Calculated properties

When Ag2GeS3 (Cmc21) is measured, the smallest direct gap is 2.13 eV (powder, UV-vis diffuse reflectance). Calculations on Ag2GeS3 [P2_1/c] with HSE06 yield a calculated smallest direct gap of 2.14 eV.

Calculations on Dy5Ru2Te2 [Cmcm] (temperature: 300) with r2SCAN yield a Γ_4ph/Γ_total of heat-carrying phonons (r2SCAN, 300 K) of 9 % and a mean free path above which phonons carry half of the heat at 300 K (Boltzmann transport, r²SCAN) of 8.2 nm.

With Boltzmann equation in r2SCAN, with Ca's mass set to 137.3, we obtain for CaLu2O4 [Pnma] (temperature: 300, mass of: Ca, mass: 137.3) an off-diagonal share of the phonon thermal conductivity at 300 K from r2SCAN Boltzmann transport with one atomic species assigned a different mass of 16.69 %, a four-phonon contribution to the total scattering rate of heat-carrying phonons at 300 K with one element's mass modified (BTE, r2SCAN) of 15.4 %, a κ-weighted median phonon MFP at 300 K with mass substitution on one element (Boltzmann transport, r2SCAN meta-GGA) of 7.8 nm, a lattice thermal conductivity along the a axis at 300 K from the Boltzmann transport equation in r2SCAN with the atomic mass of one element changed of 1.91 W/mK, a κ_l,b (300 K, BTE, r2SCAN, mass substitution on one element) of 4.37 W/mK and a lattice thermal conductivity along the c axis at 300 K (BTE, r2SCAN, one element's mass modified) of 1.91 W/mK.

With r2SCAN, we obtain for Hf2PbC [P63/mmc] a ρ(300 K) of 16.5 μΩ cm.

With r2SCAN, we obtain for the (102) surface of F7InSr2 [P2_1/c] an ionization potential (IP) of 8.56 eV.

Calculations on Tb2Co2Ge [Cmmm] with r2SCAN (remark: 4f moments left out) yield a maximum magnetic moment on an individual atom of 1.58 Bohr magnetons, a volume magnetization μ_0M of 0.00 T, a magnitude of the spin polarisation of the Fermi-level density of states of 0.00 % and an energetic preference for ferromagnetism over the lowest-lying alternative ordering of -45 meV per magnetic atom.

With DD-RSH-CAM with spin-orbit coupling, we obtain for Zn3BeTe4 [I-42m] a calculated DD-RSH-CAM direct–fundamental gap difference E_g,dir − E_g of 0.00 eV.

Calculations on the (112) surface of Ga3Nb5 [I4/mcm] with r2SCAN yield a work function Φ of 3.78 eV.